At the DFT (PBE) level, LiBeB [P21/m] shows a density of 1.42 g/cm³, an energy above competing phases of -20 meV/atom, a cohesive energy of 3.99 eV/atom and a states at Fermi level of 0.11 per eV per atom.
At the DFT (r2SCAN) level, Lu5IrPb4 [#124] shows a magnetic moment of 0.0 μB per atom.
According to DFT (r2SCAN), YHf2CuGa2 [Cmcm] has a density of 9.15 g/cm³, a cohesive energy of 4.85 eV/atom and a states at Fermi level of 0.66 per eV per atom.
According to r2SCAN+U, TlCrF3 [#20] has a calculated least direct gap of 1.92 eV.
According to HSEsol, KSbSe2 [#15] has a calculated band gap of 1.7 eV.
According to DFT (r2SCAN), Zr2Nb4Al4C9 [#166] has a formation energy of -0.5 eV per atom.
According to DFT (PBE), Ti3O4 [I-43d] has a magnetic moment of 0.0 μB per atom.
According to r2SCANh, Mg3Cd2O5 [#12] has a calculated least direct gap of 3.80 eV, a density of 5.77 g/cm³ and an energy above competing phases of 91 meV/atom.
According to DFT (r2SCAN), Ca3Mg3Sb4 [P63mc] has a magnetic moment of 0.0 μB per atom.
According to r2SCAN+rVV10, KLi2Bi [#225] has a formation energy of -0.6 eV per atom.
At the DFT (r2SCAN) level, SrHgSn [#156] shows a formation energy of -0.6 eV per atom.
According to DFT (PBE), D019 trititanium aluminide has a formation energy of -0.3 eV per atom. Experimentally, it has a formation enthalpy of -101.2 kJ/mol (from fcc Al and alpha-Ti).
According to DFT (r2SCAN), Rb2MnBr4 [#139] has a density of 3.73 g/cm³, an energy above competing phases of 4 meV/atom and a cohesive energy of 3.12 eV/atom.
According to DFT (r2SCAN), pyrite-type nickel diselenide has a formation energy of -0.3 eV per atom. When NiSe2 (Pa-3) is measured, the formation enthalpy is -115.5 kJ/mol (298.15 K, direct reaction calorimetry).
According to r2SCAN+U, Mn2F5 [#15] has a formation energy of -2.8 eV per atom.
At the HSE06+D3 level, cadmium chloride [#166] shows a formation energy of -1.3 eV per atom. In experiments on it, the formation enthalpy is -93.6 kcal/mol (CdCl2 type, 298 K).
According to a test of r2SCAN+rVV10's magnetic order (no splitting calculated), AgRuF4 [#14] has a mean altermagnetic splitting in HSE06 of 0.000 eV.
According to DFT (r2SCAN), LiLu4RhSi4 [#11] has a volume of 19 Å³ per atom.
At the DFT (PBE) level, Pb(IO3)2 [C2/c] shows a density of 5.57 g/cm³, an energy above competing phases of -120 meV/atom and a cohesive energy of 3.25 eV/atom. Measurements on Pb(IO3)2 (orthorhombic, Pbcn) find a density of 6.5 g/cm³ (298 K).
At the hybrid DFT (HSE06) level, (HClO)(IClO) [P21] shows a calculated band gap of 2.2 eV.
At the r2SCANh level, La4Ti3O9S3 [#129] shows a calculated band gap of 2.0 eV.
At the DFT (r2SCAN) level, NaAlGe [#129] shows a magnetic moment of 0.0 μB per atom.
According to DFT (r2SCAN), Cu3Mg2SbO6 [#12] has a magnetic moment of 0.0 μB per atom.
At the r2SCAN+U+rVV10 level, FeMoCl6 [R3] shows a density of 3.41 g/cm³ and an energy above competing phases of 53 meV/atom.
According to DFT (r2SCAN), MgTi4Pd4Al [#123] has a bulk modulus of 127 GPa.
According to DFT (r2SCAN), KNi4Be2As2 [I4/mmm] has a density of 5.57 g/cm³, an energy above competing phases of 71 meV/atom, a cohesive energy of 4.03 eV/atom and a states at Fermi level of 0.70 per eV per atom.
At the DFT (r2SCAN) level, TiRhGe [Pnma] shows a shear modulus of 76 GPa and a Young's modulus of 200 GPa.
At the DFT (r2SCAN) level, LuMgAu2 [#225] shows a density of 12.56 g/cm³, an energy above competing phases of -27 meV/atom, a cohesive energy of 4.02 eV/atom and a states at Fermi level of 0.42 per eV per atom.
According to DFT (PBE), molybdenum diphosphide [#36] has a magnetic moment of 0.0 μB per atom.
According to DFT (r2SCAN), MnCN2 [Pnnm] has a largest altermagnetic splitting of 0.28 eV, a mean altermagnetic splitting of 0.068 eV and a lead of the best altermagnetic order over the best other of 7.4 meV per magnetic atom.
At the HSEsol level, Ba2ZrSnO6 [#164] shows a calculated least direct gap of 5.83 eV, a calculated band gap with spin-orbit coupling of 5.83 eV, a density of 6.62 g/cm³ and an energy above competing phases of 64 meV/atom. In experiments on BaZr0.5Sn0.5O3 (alloy, Pm-3m), the band gap is 4.2 eV (UV-vis diffuse reflectance at room temperature).
At the DFT (r2SCAN) level, CsLi2FeF6 [#71] shows a magnetic moment of 0.0 μB per atom.